87R-silicon carbide, +2.4% biaxial strain in the (11-20) plane by DFT-r2SCAN -> strain energy per atom 20.66 meV atom⁻¹, ⟨σ$_∥$⟩ (tension positive) 12.87 GPa
Ta2AlC MAX phase [P63/mmc] by DFT-PBEsol -> density of states N(E) averaged over approximately E$_F$ ± 0.2 eV 0.343 states/eV per atom, Hill shear modulus 131.5 GPa, E$_{VRH}$ 325.6 GPa, C$_{11}$ 362.2 GPa, C$_{12}$ 123.3 GPa, C$_{13}$ 136.9 GPa [measured: shear modulus 121 GPa (polycrystal, experiment), Young's modulus 292 GPa (polycrystal, experiment)]
Cd$_3$P$_2$O$_8$ [P-1] by DFT-HSE06 -> volume per atom 13.6 A^3/atom [measured: Cd3P2O8 (Cmce): volume 12.59 Å³/atom (diffraction)]
Cr2VNb2N5 [P1], P1 order by GAM -> density of states N(E) averaged over approximately E$_F$ ± 0.4 eV 0.534 states/eV per atom, electron spin polarization in an energy window around E$_F$ 38.12 %, largest single-site spin moment (m$_{max}$) 2.914 μB
KNiCl3 [Pm-3m], on the lattice of KHgCl3 by DFT-PBEsol -> magnetic moment per atom 0.37 Bohr magnetons per atom
Re$_2$S$_2$SeTe, 2D sheet by DFT-PBEsol (remark: doubtful) -> workfunction 4.60 eV
Ni$_2$N (dinickel nitride) [Pbcn] by DFT-PBEsol -> wavenumber of the lowest-lying optical phonon at the Brillouin zone centre (negative if imaginary) 68.14 cm-1
FePt$_6$Au [I4/mmm], on the lattice of FePt6Cu by DFT-r2SCAN -> density of states N(E) averaged over approximately E$_F$ ± 0.4 eV 0.934 states/eV per atom, largest single-site spin moment (m$_{max}$) 3.474 μB
Ru$_4$Ni [Immm] by PET-OMat-S (machine-learned potential) -> volume per atom 13.3 A^3/atom
HfMgTi$_2$As$_2$ [I4mm] by DFT-r2SCAN -> C$_{44}$ 54.88 GPa, Poisson's ratio (Voigt–Reuss–Hill average) 0.314, v$_L$ (polycrystal) 5.030 km/s, transverse sound velocity v$_t$ of the polycrystalline aggregate 2.619 km/s, Debye temperature from elastic constants 335.2 K
KTlCl4 [I41/a], +4.5% biaxial strain in the (100) plane, other dimensions held by DFT-r2SCAN -> strain energy per atom 8.857 meV atom⁻¹, ⟨σ$_∥$⟩ (tension positive) 1.051 GPa
Hg5BeSe5Te [Pmm2] by GAM -> volume per atom 31.1 A^3/atom
ScHfNO$_2$ [I2$_1$2$_1$2$_1$], -1% biaxial strain in the (001) plane by DFT-HSE06 -> CBM effective mass 0.56 mₑ
YC2 [C2/m] by DFT-r2SCAN -> formation energy per atom -0.47 eV per atom [measured: YC2 (I4/mmm): formation enthalpy -90.9 kJ/mol, or -0.314 eV per atom (give or take 0.059, at 298 K, by Knudsen effusion mass spectrometry)]
Ti$_2$NbSn [P4$_2$/mmc], on the lattice of Ti2VSn by r2SCAN+rVV10 -> density of states N(E) averaged over approximately E$_F$ ± 0.4 eV 1.301 states/eV per atom
C$_4$H$_8$N$_2$OS [P2$_1$/c], at 4 GPa by rVV10 (remark: doubtful: the cell isn't fully relaxed; without LO-TO splitting) -> highest optical phonon frequency at Γ 3439 cm-1